HSE06 predicts that ordered In$_{0.5}$Ga$_{0.5}$N (No. 156) has a computed minimum direct band gap of 1.441 eV. When In0.5Ga0.5N (alloy, wurtzite, P63mc) is measured, the band gap is 1.75 eV (film, 295 K, optical absorption). HSE06@PBE gives GaB2N2P (Cm) a computed minimum direct band gap of 2.226 eV. HSE06@PBE predicts that GaAl2As3 (P3m1) (-2% biaxial strain in the (11-20) plane) has a computed minimum direct band gap of 1.822 eV. PBE0@PBE gives CdZn$_{2}$SeTe$_{2}$ (No. 8) (+2.4% biaxial strain parallel to (010), zero out-of-plane strain) a computed minimum direct band gap of 1.903 eV.